Computed values

ScAuZn2 [Fm-3m] by DFT (r2SCAN) -> volume 16.0 Å³/atom
Ta3W2Mo [P4/mmm, #123] by DFT (r2SCAN) -> resistivity times mean free path, ρλ (along c) 7.350 10⁻¹⁶ Ω m²
bronze-phase TiO2 by DFT (r2SCAN) -> lowest optical phonon at the zone centre (negative if imaginary) 126.3 cm⁻¹, mean lattice thermal conductivity at 300 K 8.383 W/(m K), mean lattice thermal conductivity at 300 K with a single isotope of each element 8.404 W/(m K); vs measured: TiO2 (rutile, P42/mnm): thermal conductivity 6.69 W/(m K)
PtSO4 [I-4, #82] by optB86b-vdW -> mean electron mass 3.65 m_e
InTe [Fm-3m, #225], -3% [111] uniaxial strain, lateral dimensions fixed by DFT (r2SCAN) -> lowest optical phonon at the zone centre (negative if imaginary) 89.92 cm⁻¹
AgIn2 [Fm-3m] by DFT (r2SCAN) -> elastic constant C44 20.86 GPa, Poisson's ratio (Hill average) 0.360, longitudinal speed of sound in a polycrystal 3.171 km/s, transverse speed of sound in a polycrystal 1.484 km/s, elastic Debye temperature 172.0 K
Hf2ZnN [R-3m, #166] by vdW-DF-C09 -> density of states within about 0.2 eV of the Fermi level 0.418 states/eV per atom, mean Fermi velocity 4.488 10⁵ m/s
CaBi2O6 [P-31m, #162], under biaxial strain of -0.5% in the (0001) plane by DFT (PBEsol) (remark: without LO-TO splitting) -> top optical phonon 564 cm-1
ordered In0.5Ga1.5Ge2O7 [R-3m, #166] by DFT (PBEsol) -> energy of formation -1.65 eV/atom
Sr2Al2O5 [C2/m, #12] by DFT (PBEsol) -> calculated smallest direct gap 4.012 eV
IrBiS [Pca2_1, #29], with the lattice vectors of IrSbS by DD-r²SCANH -> calculated band gap 1.02 eV
rhombohedral BaTiO3 [R3m], +2% biaxial strain in the (10-10) plane by RS-DDH -> calculated band gap 4.02 eV; vs measured: BaTiO3 (P4mm): band gap 3.1 eV (undoped, approximate)
ordered InTe0.5Se0.5 [Cm, #8], +3% [010] uniaxial strain by rVV10 (remark: doubtful: it relaxed to a cell whose proportions differ from the given one's by over 8%) -> lowest optical phonon at the zone centre (negative if imaginary) 46.52 cm⁻¹
LiAuS [Cmcm, #63] by PBEsol on HSE06 bands with spin–orbit coupling -> electron mobility at 300 K (mean over directions) 66.92 cm²/(V s), hole mobility at 300 K (mean over directions) 40.76 cm²/(V s)
AgCuF6 [P312, #149], shear strain of +2.4% between the [11-20] and [1-100] directions by DFT (PBEsol) -> net moment 0.00 μB/atom
Cd3Pt4Hg [I4/mmm] by r²SCAN+SOC -> energy of formation -0.28 eV/atom
MgZnHgO3 [P2/m, #10] by hybrid DFT (HSE06) -> highest zone-centre vibration of the computed cell 706.7 cm⁻¹, energy of mixing from Zn2HgO3 and Mg2HgO3 in the R-3m structure -2.068 meV/atom
CaYCuSi [F-43m] by DFT (PBEsol) -> phonon-limited resistivity at 300 K 28.2 μΩ cm
HfTiVN3 [P3m1], +0.8% biaxial strain in the (0001) plane by PET-OMat-S (machine-learned potential) -> lowest optical phonon at the zone centre (negative if imaginary) 119.2 cm⁻¹
Cu4Zr2Se3S3 [Cm], -4.5% biaxial strain in the (001) plane by DFT (r2SCAN) (remark: without LO-TO splitting) -> top optical phonon 360 cm-1
InAl7As5Bi3 [R3m, #160] by OFR2 -> calculated band gap 0.00 eV
AgBC4N4 [P-43m, #215], -3% [001] uniaxial strain, lateral dimensions fixed by SevenNet-l3i5 (machine-learned potential) -> energy relative to the unstrained cell 2.041 meV/atom, uniaxial stress, positive in tension -1.175 GPa
Mn2PtNi9 [P-3m1] by AM05 -> density of states within about 0.4 eV of the Fermi level 1.315 states/eV per atom, spin polarisation near the Fermi level -21.56 %, largest spin moment on one atom 3.339 μB
ScCdAlO4 [R3m] by PET-OMAD-S (machine-learned potential) -> lowest optical phonon at the zone centre (negative if imaginary) 77.42 cm⁻¹, mean lattice thermal conductivity at 300 K 6.780 W/(m K), lattice thermal conductivity across the c axis at 300 K 8.977 W/(m K), lattice thermal conductivity along the c axis at 300 K 2.386 W/(m K), mean lattice thermal conductivity at 300 K with a single isotope of each element 6.858 W/(m K)
K3ScCl6 [R-3, #148], +2.4% [0001] uniaxial strain by MACE-MPA-0 (machine-learned potential) -> volume 32.2 Å³/atom
NaLi2YAs2 [P-3m1, #164] by DFT (r2SCAN) -> hole mass (harmonic mean over directions) 0.276 m_e
ordered TlAuSe0.5Te0.25S0.25 [Imm2, #44] by DFT (r2SCAN) -> hole mass (harmonic mean over directions) 0.584 m_e
RbInSe [P2_1/m, #11] by DFT (PBEsol) -> lattice constant a 4.061 Å, lattice constant b 5.354 Å, lattice constant c 9.308 Å, density 4.695 g/cm³, mean distance to the nearest neighbour 2.976 Å, mean distance from Rb to its 14 nearest neighbours 3.854 Å
AgInTe2 [R3m, #160] by vdW-DF-cx -> energy of formation -0.07 eV/atom; vs measured: AgInTe2 (I-42d): formation enthalpy -115 kJ/mol (at 298 K, by electromotive force measurements)
ordered Sn0.25Si0.75O2 [Immm, #71] by DD-RSH-CAM+SOC -> calculated smallest direct gap 7.664 eV
Sc2Ni2Zn [Immm, #71] by optB88-vdW -> density of states within about 0.2 eV of the Fermi level 0.669 states/eV per atom
BaCdIn3 [I4mm, #107] by PET-OMAD-S (machine-learned potential) -> elastic constant C44 20.66 GPa, Poisson's ratio (Hill average) 0.291, longitudinal speed of sound in a polycrystal 3.056 km/s, transverse speed of sound in a polycrystal 1.658 km/s, elastic Debye temperature 180.6 K